* trigonal LiSbSe₂ [P3m1, #156]: PBEsol calculated E_g^dir 0.378 eV
* Ga2AlP3 [I-4m2]: PBE0@PBE calculated E_g^dir 3.175 eV
* SnWO5 [Pm], +5.4% shear strain between [100] and [010]: PBE0@PBE (remark: doubtful: the cells may differ in a second way, such as a distortion that only some of them made, so their differences needn't come from the stated change) calculated E_g^dir 3.666 eV
* tetragonal Tl₄PbTe₃ [I4/mcm, #140], (001) plane strained biaxially by +2.25%: PBE0 calculated E_g^dir 1.353 eV; vs observed: unstrained Tl4PbTe3 (tetragonal, I4/mcm): band gap = 0.19 eV (single crystal, ellipsometry / UV-vis diffuse reflectance)
* tetragonal Ca₂SnGeF₈ [P4mm, #99], same cell size and shape as Sr₂SnGeF₈: optB86b-vdW calculated E_g^dir 4.022 eV
* trigonal In₃Ga₂AlAs₆ [P3m1, #156]: TPSS (remark: doubtful: the gap is so narrow that the bands may be crossed or inverted) calculated E_g^dir 0.122 eV
* trigonal Ba₃P₆N₈O₆ [P-3, #147], [1-100]–[11-20] shear strain: +3%: HSE06@PBE calculated E_g^dir 6.054 eV
* trigonal Cd₂HgF₆ [P-3m1, #164]: rSCAN calculated E_g^dir 2.516 eV
* Pb2SSe [R-3m]: HSE06 calculated E_g^dir 0.661 eV; vs observed: PbS0.5Se0.5 (alloy, Fm-3m): band gap = 0.33 eV (300 K)
* Cd2SeTe [P3m1], -1.5% biaxial strain in the (0001) plane: PBE calculated E_g^dir 0.159 eV
* trigonal In₂AlN₃ [P-3m1, #164], P = 8 GPa: PBEsol calculated E_g^dir 1.234 eV
* tetragonal Pb₅SSeTe₃ [I4mm, #107], +0.8% strain applied along the [001] axis: LDA calculated E_g^dir 0.323 eV
* orthorhombic MgGeO₂ [Amm2, #38], P = 5 GPa: HSE06@PBE calculated E_g^dir 2.010 eV
* YBiSbO4Br [I4/mmm], +1.5% biaxial strain in the (001) plane: LDA calculated E_g^dir 1.357 eV
* SnGe3Se4 [Pm], -3.6% uniaxial strain along [010], other dimensions held: HSE06 calculated E_g^dir 0.984 eV
* tetragonal Li₄ZrTiSi₂O₁₀ [P4mm, #99]: HSE06 calculated E_g^dir 5.412 eV
* rhombohedral LiBiO₃ [R-3, #148], same cell size and shape as LiNbO₃: HSE06@PBE calculated E_g^dir 3.032 eV; vs observed: unstrained LiBiO3 (Pccn): optical gap = 1.63 eV (diffuse reflectance)
* hexagonal Na₃P: HSE06 calculated E_g^dir 1.044 eV
* RbMg2AsSe [I-4m2], -1.5% biaxial strain in the (001) plane: r2SCAN calculated E_g^dir 1.256 eV
* cubic CaZrO₃, P = 6 GPa: r2SCAN calculated E_g^dir 4.242 eV
* BiSbSe₃, ultrathin sheet, +1.2% equibiaxial in-plane strain: PBE0@PBE calculated E_g^dir 1.821 eV
* GeSi3 [R3m], +2.4% biaxial strain in the (0001) plane, other dimensions held: RPBE calculated E_g^dir 0.726 eV
* monoclinic TaNbV₂O₁₀ [Pm, #6], +2% strain applied along the [010] axis: r2SCAN calculated E_g^dir 1.964 eV
* rhombohedral Al₂TeSe [R3m, #160]: LDA+SOC calculated E_g^dir 1.023 eV